formula, space group, system, theory, remark, result, observed
Fe2Mn, I4/mmm, -, PET-OMat-S (machine-learned potential), -, volume per atom 11 A^3/atom, -
BaAl2ZrO6, P21/m, at 1.5 GPa, GGA-PBEsol, -, direction-averaged hole mass mh (harmonic mean) 1.409 m₀, -
MgZnCl4, -, 2D form, HSE06 hybrid DFT, -, ionisation energy 8.8 eV, -
CdZn2HgSe2Te2, Cmm2, -, SevenNet-0+D3(BJ) (machine-learned potential), -, bulk modulus B0 49 GPa, -
InGa4N5, R3m, -, PET-OMAD-S (machine-learned potential), -, volume per atom 12 A^3/atom, -
Cr3FeAs4, P2/m, -, GGA-PBEsol, -, "near-Fermi-level density of states (DOS, window half-width ≈ 0.2 eV) 0.683 states/eV per atom; spin polarisation near the Fermi level 6.49 %; largest single-site spin moment (m_max) 2.406 μ_B", -
TlPbBr3, Pm-3m, on the lattice of KPbBr3, GGA-PBEsol, -, theoretical smallest direct gap 1.461 eV, -
AgInBi2, Immm, -, RPBE, -, "near-Fermi-level density of states (DOS, window half-width ≈ 0.2 eV) 0.481 states/eV per atom; mean Fermi velocity ⟨vF⟩ 8.135 10⁵ m/s", -
Cd5ZnP2BiAs, Amm2, -, MACE-MPA-0 (machine-learned potential), -, volume per atom 27 A^3/atom, -
Ga5InAs6, P3m1, -, GGA-PBEsol, -, E_form -0.3 eV per atom, -
PbZn5S3Se3, Cm, -, DFT-LDA, -, volume per atom 22 A^3/atom, -
MgZn2O3, P3m1, P3m1 order with 33% unlike pairs, GGA-PBE, -, theoretical smallest direct gap 1.262 eV, "MgZn2O3 (alloy, P63mc): band gap = 3.99 eV (film, optical transmission)"
MoSiC2, P63mc, +1% uniaxial strain along [0001], GGA-PBEsol, -, average strain perpendicular to the loading direction -0.250 %, -
β-Ge3N4, P63/m, "-2.25% uniaxial strain along [1-100], other dimensions held", GGA-PBEsol, -, theoretical smallest direct gap 2.382 eV, -
NbZr3O8, I4/mmm, -, GGA-PBE, -, volume per atom 11 A^3/atom, -
CdZn3SeTe3, P3m1, -, HSE06@PBE, -, theoretical band gap 1.0 eV, -
SrSnHfZrO6, R3m, -0.5% biaxial strain in the (0001) plane, CHGNet 0.3.0 (machine-learned potential), -, volume per atom 15 A^3/atom, -
CsCl-type CsAu, Pm-3m, +2% uniaxial strain along [110], PET-OMAD-S (machine-learned potential), -, volume per atom 36 A^3/atom, unstrained CsAu (Pm-3m): volume = 38.71 Å³/atom (diffraction)
ZnHfF6, Fm-3m, -3.6% biaxial strain in the (110) plane, HSE06 hybrid DFT, -, theoretical smallest direct gap 8.957 eV, -
Mg2PBr, P3m1, -3.6% biaxial strain in the (0001) plane, SevenNet-l3i5 (machine-learned potential), without LO-TO splitting, highest phonon wavenumber at q = 0 (without LO–TO splitting) 320 cm⁻¹, -
GaAlSb2, P3m1, +1.5% uniaxial strain along [1-100], PET-OMat-S+D3(BJ) (machine-learned potential), without LO-TO splitting, highest phonon wavenumber at q = 0 (without LO–TO splitting) 317 cm⁻¹, -
In2AlP3, I-4m2, -, r2SCAN meta-GGA, -, density 4.063 g/cm^3; mean nearest-neighbour (NN) spacing 2.467 angstrom; cell parameter a 4.066 angstrom; length of lattice vector c 17.28 angstrom; average distance from the P site to its 4 nearest neighbors 2.493 angstrom, -
WS2, -, "sheet, +1% biaxial strain in its plane", GFN1-xTB (tight binding), -, elastic strain energy 2.539 meV/atom; mean in-plane 2D stress (positive = tensile) 1.340 N/m, -
WO3, Cmcm, +4.5% shear strain between [001] and [100], GGA-PBE, -, conduction-band effective mass 0.37 m₀, "unstrained WO3 (P21/c): electron mass = 0.9 m_e (298 K, approximate value)"
Sr2TiSnO6, Pmm2, -, GGA-PBEsol, -, theoretical smallest direct gap 2.926 eV, -
Ta3TiVC5, I4mm, +2.25% uniaxial strain along [001], GGA-PBE, -, theoretical band gap 0.0 eV, -
Ba2ZrTiO6, P4/mmm, -2% uniaxial strain along [001], GLLB-SC, -, conduction-band effective mass 0.82 m₀, -
Al2GeSiO7, Cm, -, GGA-PBEsol, -, density 3.833 g/cm^3; mean nearest-neighbour (NN) spacing 1.705 angstrom; cell parameter a 6.354 angstrom; b-axis lattice constant 7.837 angstrom; length of lattice vector c 4.925 angstrom; angle β between the conventional lattice vectors a and c 109.6 degrees, -
Ta3V3GaGe, R3, at 20 GPa, MS2, -, "near-Fermi-level density of states (DOS, window half-width ≈ 0.2 eV) 1.359 states/eV per atom", -
Zn3TeO6, R3, on the lattice of Ni3TeO6, GGA-PBEsol, -, mean nearest-neighbour (NN) spacing 1.940 angstrom; average distance from the Zn site to its 6 nearest neighbors 2.086 angstrom, -
HfTi3O8, P-4m2, +6.75% shear strain between [110] and [001], GGA-PBE, -, τ 2.645 GPa, -
ScZnGe, P-62m, -, PET-OMat-S (machine-learned potential), -, lowest Γ-point phonon frequency excluding acoustic modes (imaginary reported as negative) 80.05 cm⁻¹, -